formula  space group  system  functional  remark  calculated band gap E_g [eV]  observed
AlGa₂PSb₂  P3m1  under biaxial strain of +2.25% in the (0001) plane  GGA-PBEsol  -  0.00  -
As₂In₃P  C2  C2 configuration, 56% heteroatomic pairs  GGA-PBE  -  0.00  As2In3P (alloy, F-43m): band gap 0.7 eV (0 K, transmission edge and photoluminescence)
AsNbP₃W  Cm  8 GPa  GGA-PBEsol  -  0.00  -
Au₂La₂MgSn  P3m1  -  GGA-PBE  -  0.00  -
SC16 gallium arsenide  Pa3̄  -  B3LYP  doubtful: the run may have ended in a false, metastable or unconverged electronic or spin state  0.58  GaAs (sphalerite, F-43m): band gap 1.42 eV (298 K)
BNP₂  Pmm2  -  GGA-PBEsol  -  0.00  -
ordered Sc₀.₂₅In₀.₇₅N  Pm3̄m  -  HSE  -  1.26  -
PbSi₅Sn₂  Pm  -  GGA-PBE  -  0.00  -
FeCoPd  P3m1  -  r²SCAN  -  0.00  -
ordered Mg₀.₅Zn₁.₅BeSe₃  P31m  -  DFT-LDA  -  2.06  -
γ-Ge3N4  Fd-3m  -1.5% biaxial strain in the (001) plane  r2SCAN0  -  4.36  -
ordered GeSe₀.₅Te₀.₅  Cm  [100]–[010] shear strain: +3.6%  HSE06@PBE  doubtful: a label or description may not fit the structure that was computed  0.65  -
rutile (titanium dioxide)  -  -  HSEsol  -  3.28  band gap 3.0 eV (rutile, bulk)
CaNb₂O₆Pb  P4/mmm  -  WC  -  0.00  -
In₂O₆SnZn  P6̄m2  15 GPa  HSE  -  0.37  -
ordered ZrS₁.₅Se₀.₅  P6̄m2  -  vdW-DF-cx  -  0.00  -